First-principles data

| formula | space group | measured | theory | result |
|---|---|---|---|---|
| beta-BFe | - | a = 5.501, b = 2.948, c = 4.06 Å (powder X-ray diffraction, on the paper's own axes) | B3LYP | lattice constant a 5.722 Å; lattice constant b 2.973 Å; lattice constant c 4.261 Å |
| AgAsSe$_2$ | R$\bar{3}$m, #166 | a = 3.915, c = 20.376 Å (diffraction) | vdW-DF2 | lattice constant a 4.078 Å; lattice constant c 20.603 Å |
| KYbSiS4 | P21 | a = 6.316, b = 6.557, c = 8.571 Å (single crystal, 298 K, single-crystal X-ray diffraction, on the paper's own axes) | RPBE | lattice constant a 6.602 Å; lattice constant b 6.817 Å; lattice constant c 8.915 Å; cell angle β 106.51 degrees |
| α-SSn | - | a = 11.32, b = 4.05, c = 4.242 Å (diffraction, on the paper's own axes) | MS2 | lattice constant a 11.299 Å; lattice constant b 4.041 Å; lattice constant c 4.303 Å |